GW (G₀W₀@PBE) gives tetragonal CsPbBr₂I [P4/mmm] ((100) in-plane biaxial strain of -0.8%) a theoretical minimum direct energy gap of 2.008 eV.
HSE06@PBE gives BaPbZr2O6 [Amm2] (-2.4% biaxial strain in the (001) plane) a theoretical minimum direct energy gap of 5.084 eV.
GW (G₀W₀@PBE) gives SnSi3C4 [P-43m] (-1% biaxial strain in the (111) plane) a theoretical minimum direct energy gap of 2.440 eV.
LDA predicts that wurtzite GaP [P63mc] has a theoretical minimum direct energy gap of 1.263 eV. As measured, GaP (wurtzite, P63mc) has a band gap of 2.13 eV (nanostructure, 4 K).
LDA gives a freestanding sheet of Ba₂SnGeSe₄ (lattice parameters set to Ba₂SnGeS₄ values) (remark: doubtful: the gap is so narrow that the bands may be crossed or inverted) a theoretical minimum direct energy gap of 0.130 eV.
GLLB-SC predicts that rhombohedral Al₈AsP₃Sb₄ [R3m] (under 3 GPa pressure) has a theoretical minimum direct energy gap of 0.898 eV.
HSE06@PBE gives monoclinic Be₃Zn₃S₄Se₂ [Cm] ([001] axis strained uniaxially by +0.5%) a theoretical minimum direct energy gap of 3.933 eV.
PBEsol gives orthorhombic SnSiO₄ [Cmmm] ((010) in-plane biaxial strain of +1.5%) a theoretical minimum direct energy gap of 1.695 eV.
GW (G₀W₀@PBE) gives AlPO4 [I-4] a theoretical minimum direct energy gap of 8.954 eV.
PBE gives CdPbSTe [R3m] a theoretical minimum direct energy gap of 1.430 eV.
GW (G₀W₀@PBEsol) gives trigonal copper indium gallium oxide (Cu₂InGaO₄) [P3̄m1] a theoretical minimum direct energy gap of 2.011 eV.
WC gives zinc telluride (ZnTe) a theoretical minimum direct energy gap of 0.970 eV. When it is measured, the band gap is 2.3 eV (300 K).
HSE06@PBE gives orthorhombic lead zirconium oxide (PbZrO₃) [Pnma] a theoretical minimum direct energy gap of 3.801 eV.
LDA predicts that rhombohedral tin hafnium oxide (SnHfO₃) [R3̄] ((0001) in-plane biaxial strain of -4.5%) has a theoretical minimum direct energy gap of 2.755 eV.
HSEsol predicts that hexagonal indium sulfide (InS) [P6₃/mmc] has a theoretical minimum direct energy gap of 1.534 eV. Measurements on InS (Pnnm) find a smallest direct gap of 2.45 eV (single crystal, 290 K, electroreflectance).
PBE0 predicts that trigonal magnesium calcium zinc oxide (MgCaZnO₃) [P3m1] has a theoretical minimum direct energy gap of 4.147 eV.